{"formula": "Ge4Si3C", "sg": "Pm", "case": "-3.6% biaxial strain in the (100) plane, other dimensions held", "xc": "LDA", "near-Fermi-level density of states (DOS, window half-width ≈ 0.2 eV) [states/eV per atom]": 0.150}
{"formula": "BaAl₂AgGe", "sg": "I4mm, tetragonal", "xc": "PBEsol", "computed band gap [eV]": 0.00}
{"formula": "TiRh₃", "sg": "Pm-3m, cubic", "case": "-3% strain applied along the [001] axis", "xc": "PBEsol", "cell volume per atom [Å³ per atom]": 13.6, "measured": "unstrained TiRh3 (Pm-3m): volume 13.96 Å³/atom (diffraction)"}
{"formula": "CuCdAlS₃", "sg": "Cm, monoclinic", "case": "(001) biaxial strain, ε = +2%", "xc": "HSE06", "unit cell dimension a [angstrom]": 13.13, "lattice parameter b [angstrom]": 3.927, "c [angstrom]": 5.443, "ρ_calc [g/cm^3]": 3.921, "nearest-neighbor distance averaged over all atoms [angstrom]": 2.315, "minimum first-shell coordination distance d_min of Cd [angstrom]": 2.522}
{"formula": "ordered In₀.₂Al₀.₈Sb", "sg": "Imm2, orthorhombic", "case": "(001) in-plane biaxial strain of +3%, no out-of-plane cell relaxation", "xc": "HSE06", "computed minimum direct band gap [eV]": 1.228}
{"formula": "NbV₂", "sg": "Fd-3m, cubic", "xc": "PBEsol", "near-Fermi-level density of states (DOS, window half-width ≈ 0.2 eV) [states/eV per atom]": 1.469, "shear modulus (VRH average) [GPa]": 28.55, "Young's modulus (Voigt–Reuss–Hill average) [GPa]": 81.75, "C11 [GPa]": 236.1, "C12 [GPa]": 181.4, "C44 [GPa]": 29.40}
{"formula": "ordered Sn₀.₂₅Ge₁.₇₅C", "sg": "P3m1, trigonal", "case": "-0.5% strain applied along the [11-20] axis", "xc": "PBEsol+SOC", "near-Fermi-level density of states (DOS, window half-width ≈ 0.4 eV) [states/eV per atom]": 0.157}
{"formula": "Ca2MgF6", "sg": "I4/mmm", "xc": "WC", "cell volume per atom [Å³ per atom]": 12.3}
{"formula": "ZnSnF₆ (zinc hexafluorostannate)", "sg": "Fm-3m, cubic", "xc": "PET-MAD-S 1.6 (machine-learned potential)", "lowest Γ-point phonon frequency excluding acoustic modes (imaginary reported as negative) [cm^-1]": -70.51}
{"formula": "Ga5P3Sb2", "sg": "R3m", "case": "+1% biaxial strain in the (11-20) plane", "xc": "HISS", "cell volume per atom [Å³ per atom]": 23.5}
{"formula": "AlBN₂", "sg": "P3m1, trigonal", "case": "P = 5 GPa", "xc": "TPSS", "cell volume per atom [Å³ per atom]": 8.1}
{"formula": "LiZnAs (lithium zinc arsenide)", "sg": "P4/nmm, tetragonal", "xc": "HSE06", "formation energy [eV atom⁻¹]": -0.55}
{"formula": "MgPb₄TeS₃Se", "sg": "Cm, monoclinic", "xc": "HSE06", "ρ_calc [g/cm^3]": 7.067, "nearest-neighbor distance averaged over all atoms [angstrom]": 2.831, "unit cell dimension a [angstrom]": 14.11, "lattice parameter b [angstrom]": 4.203, "c [angstrom]": 10.52, "angle between the a and c axes of the conventional cell [deg]": 119.4}
{"formula": "In2GaTe2Se", "sg": "P-3m1", "case": "+3% biaxial strain in the (11-20) plane", "xc": "r2SCAN+SOC", "cell volume per atom [Å³ per atom]": 27.8}
{"formula": "cubic cesium cadmium chloride", "sg": "Pm-3m, cubic", "xc": "LDA", "cell volume per atom [Å³ per atom]": 26.6, "measured": "volume 28.12 Å³/atom (diffraction)"}
{"formula": "Nb₂IrAl₃", "sg": "P6₃/mmc, hexagonal", "xc": "LDA", "cell volume per atom [Å³ per atom]": 15.0}
{"formula": "TiSiC₂", "sg": "P-4m2, tetragonal", "case": "P = 6 GPa", "xc": "HSE06", "computed minimum direct band gap [eV]": 1.533}
{"formula": "WRh₂", "sg": "Cmcm, orthorhombic", "xc": "r²SCAN", "lowest Γ-point phonon frequency excluding acoustic modes (imaginary reported as negative) [cm^-1]": 91.50}
{"formula": "B2 nickel monoaluminide", "sg": "Pm-3m, cubic", "xc": "LAK", "near-Fermi-level density of states (DOS, window half-width ≈ 0.4 eV) [states/eV per atom]": 0.457}
{"formula": "Au2AgCuIn2", "sg": "P-4m2", "xc": "HSE06", "cell volume per atom [Å³ per atom]": 21.3}
{"formula": "Heusler MnPd₂In", "case": "P = 5 GPa", "xc": "TPSS", "cell volume per atom [Å³ per atom]": 15.5}
{"formula": "Al₂SiS", "sg": "I-42d, tetragonal", "xc": "r²SCAN", "cell volume per atom [Å³ per atom]": 21.6}
{"formula": "Rb2CdO2", "sg": "Ibam", "case": "on the lattice of Rb2ZnO2", "xc": "r²SCAN", "nearest-neighbor distance averaged over all atoms [angstrom]": 2.401, "average Cd-site bond length (4 nearest neighbors) [angstrom]": 2.197}
{"formula": "ordered Mg₀.₅Cd₀.₅S", "sg": "R3m, rhombohedral", "xc": "r2SCANh", "remark": "doubtful: it includes the strain energy of another functional's geometry", "ΔE relative to P-4m2 [meV/atom]": 3.30}
{"formula": "ordered ZnS₀.₂₅Se₀.₂₅Te₀.₅", "sg": "I-42m, tetragonal", "xc": "PBEsol", "elastic-constant Debye temperature TD [K]": 257.3}
{"formula": "ordered Mg₀.₂₅Zn₀.₇₅Se₀.₇₅Te₀.₂₅", "sg": "Pmm2, orthorhombic", "xc": "r2SCAN+rVV10", "remark": "doubtful: it includes the strain energy of another functional's geometry", "formation energy [eV atom⁻¹]": -0.88}
{"formula": "CuCNS", "sg": "P63mc", "case": "+0.5% biaxial strain in the (10-10) plane", "xc": "SCAN0", "computed minimum direct band gap [eV]": 4.491, "measured": "CuCNS (rhombohedral beta-CuCNS, R3m): smallest direct gap 3.84 eV (film, UV-vis absorption)"}
{"formula": "InAsO4", "sg": "I41/a", "xc": "GW (G0W0@HSE06)", "computed band gap [eV]": 4.30}
{"formula": "YNiLiSi₂", "sg": "I-4m2, tetragonal", "xc": "HSE06", "cell volume per atom [Å³ per atom]": 15.4}
{"formula": "CdHfF₆", "sg": "Fm-3m, cubic", "case": "P = 16 GPa", "xc": "WC", "cell volume per atom [Å³ per atom]": 16.2}
{"formula": "IrAg₇", "sg": "Fm-3m, cubic", "xc": "HISS", "lowest Γ-point phonon frequency excluding acoustic modes (imaginary reported as negative) [cm^-1]": 75.95}
{"formula": "AlAs (aluminum arsenide)", "sg": "P4₂/mnm, tetragonal", "xc": "r²SCAN", "lowest Γ-point phonon frequency excluding acoustic modes (imaginary reported as negative) [cm^-1]": 22.93, "direction-averaged lattice contribution to the thermal conductivity at 300 K [W m⁻¹ K⁻¹]": 34.03, "300 K lattice thermal conductivity (LTC) transverse to the c axis [W m⁻¹ K⁻¹]": 28.96, "c-axis lattice thermal conductivity at 300 K [W m⁻¹ K⁻¹]": 44.17, "mean phonon thermal conductivity κph at 300 K, excluding phonon-isotope scattering [W m⁻¹ K⁻¹]": 34.03, "measured": "AlAs (F-43m): thermal conductivity 91 W/(m K) (300 K, handbook value)"}